First-principles data

γ-silicon nitride by PBEsol -> energy of formation -1.18 eV/atom; vs experimental value: formation enthalpy -776 kJ/mol (powder, oxide melt drop solution calorimetry)
Be2CdZnTe2Se2 in Cm by PET-OMat-S (machine-learned potential) -> energy of formation -0.52 eV/atom
Sn2CuO3 in #129, nanosheet, 1 layer by LDA -> energy of formation -1.08 eV/atom
Ga4TeSe3 in P2/m, sheet, 1 layer by PBE+D3(BJ) -> energy of formation -0.42 eV/atom
In3PSb2 in #156 by PET-OMAD-S (machine-learned potential) -> energy of formation -0.07 eV/atom
ordered Mg0.5Zn0.5Se in #160 by PBEsol+D3(BJ) (remark: doubtful: it includes the strain energy of another functional's geometry) -> energy of formation -0.87 eV/atom
Ru2Fe2PdNi3 in #99 by PBEsol (remark: doubtful: it includes the strain energy of another functional's geometry) -> energy of formation 0.12 eV/atom
HfWN2 in P-6m2 by MACE-MPA-0 (machine-learned potential) -> energy of formation -0.77 eV/atom
Hg2PBr in R3m by LDA -> energy of formation -0.23 eV/atom
Zn2ScInAl2O8 in C2/m by MACE-MPA-0+D3(BJ) (machine-learned potential) -> energy of formation -2.56 eV/atom
ordered Hf0.5Zr0.5S3 in #6 by PBE (remark: doubtful: it includes the strain energy of another functional's geometry) -> energy of formation -1.25 eV/atom
Sc3In2GaN6 in C2/m by r2SCAN (remark: doubtful: it includes the strain energy of another functional's geometry) -> energy of formation -1.05 eV/atom
MoNiSi in F-43m by PET-OMat-S (machine-learned potential) -> energy of formation 0.03 eV/atom
vanadium(III) oxychloride (VOCl) in #59 by PBE+D3(BJ) -> energy of formation -1.82 eV/atom; vs experimental value: formation enthalpy -600 kJ/mol, or -2.07 eV/atom (298.15 K)
tantalum diarsenide (TaAs2) in #12 by PBEsol -> energy of formation -0.52 eV/atom
TaWSe4 in #12 by PBE+D3(BJ) -> energy of formation -0.67 eV/atom